Computed values

At the DFT (PBEsol) level, Mg2Ir3Sb (space group P-3m1) shows a volume of 15 Å³/atom.

At the hybrid DFT (HSE06) level, Ca2YAgSe4 (space group P2/m) shows a volume of 25 Å³/atom.

At the PET-OMat-S (machine-learned potential) level, Co2Ru4Ni6Cu3 (space group C2/m, #12) shows a volume of 12 Å³/atom.

According to r²SCAN+D3(BJ)-ATM, Pt7AlGe2 (space group I4/mmm, #139) has a volume of 16 Å³/atom.

According to DFT (r2SCAN), ZrTiNi2Si2 (space group Amm2, #38) has a volume of 15 Å³/atom.

According to SevenNet-0 (machine-learned potential), RbICl (space group P-1, #2) has a volume of 44 Å³/atom.

At the DFT (PBEsol) level, LaAlO3 (space group Imma, #74) shows a volume of 11 Å³/atom. When LaAlO3 (Pm-3m) is measured, the volume is 11.11 Å³/atom (diffraction).

At the DFT (r2SCAN) level, alpha-cristobalite GeO2 (space group P41212) shows a volume of 15 Å³/atom. In experiments on GeO2 (P42/mnm), the volume is 9.21 Å³/atom (diffraction).

According to vdW-DF3-opt2, Na2GaAlO4 (space group I-4) has a volume of 13 Å³/atom.

According to PET-OMat-S (machine-learned potential), Ti3MoAlCo (space group Amm2) has a volume of 15 Å³/atom.

At the DFT (PBEsol) level, La3In2 (space group Immm, #71) shows a volume of 31 Å³/atom.

At the DFT (r2SCAN) level, V2FePt6 (space group P-62m) (remark: not the ground state) shows a volume of 14 Å³/atom.

According to SevenNet-0 (machine-learned potential), La5NS4 (space group R-3m, #166) has a volume of 24 Å³/atom.

At the PET-OMat-S+D3(BJ) (machine-learned potential) level, Mg2ZnCdTe4 (space group I-4) shows a volume of 32 Å³/atom.

According to hybrid DFT (HSE06), Ba2AlBiO6 (space group Fm-3m, #225) has a volume of 13 Å³/atom.

At the DFT (LDA) level, Ge4N4SO (space group Cm, #8) shows a volume of 14 Å³/atom.

At the DFT (r2SCAN) level, CuInSn2 (space group P4/mmm) shows a volume of 23 Å³/atom.

At the DFT (PBEsol) level, Ba2DySbS6 (space group Fm-3m, #225) shows a volume of 26 Å³/atom.

According to MACE-MPA-0 (machine-learned potential), AuAg4Sn (space group Pm) has a volume of 19 Å³/atom.

According to hybrid DFT (HSE06), Pb2Ta2O7 (space group C2/m, #12) has a volume of 18 Å³/atom.

According to SevenNet-l3i5 (machine-learned potential), Co4Pd2PtMn2 (space group C2/m, #12) has a volume of 13 Å³/atom.

According to DFT (LDA), MgZnCdSe2Te (space group Cmc21, #36) has a volume of 26 Å³/atom.

According to EAM (force field), Mo2W2Pd7Pt (space group Pmm2) has a volume of 16 Å³/atom.

At the EAM (force field) level, Au7Ag6 (space group R-3m, #166) shows a volume of 18 Å³/atom.

At the MACE-MPA-0 (machine-learned potential) level, Ca3Ag7Zn2 (space group R-3m, #166) shows a volume of 22 Å³/atom.

At the DFT (PBEsol) level, W4Re3MoSn4 (space group Amm2) shows a volume of 18 Å³/atom.

At the DFT (PBEsol) level, Ti2TaFe (space group P4/mmm) shows a volume of 15 Å³/atom.

According to DFT (PBEsol), monoclinic Co3Se4 has a volume of 15 Å³/atom. In the lab, it shows a volume of 16.40 Å³/atom (diffraction).

At the PET-OMat-S (machine-learned potential) level, Ag14MnAu (space group P-1, #2) shows a volume of 18 Å³/atom.

At the BEEF-vdW level, VCr6 (space group C2/m, #12) shows a volume of 12 Å³/atom.

According to r²SCAN+SOC, TaNb3As4Se4 (space group C2, #5) has a volume of 19 Å³/atom.

At the hybrid DFT (HSE06) level, La3Al5SnO14 (space group P321, #150) shows a volume of 13 Å³/atom.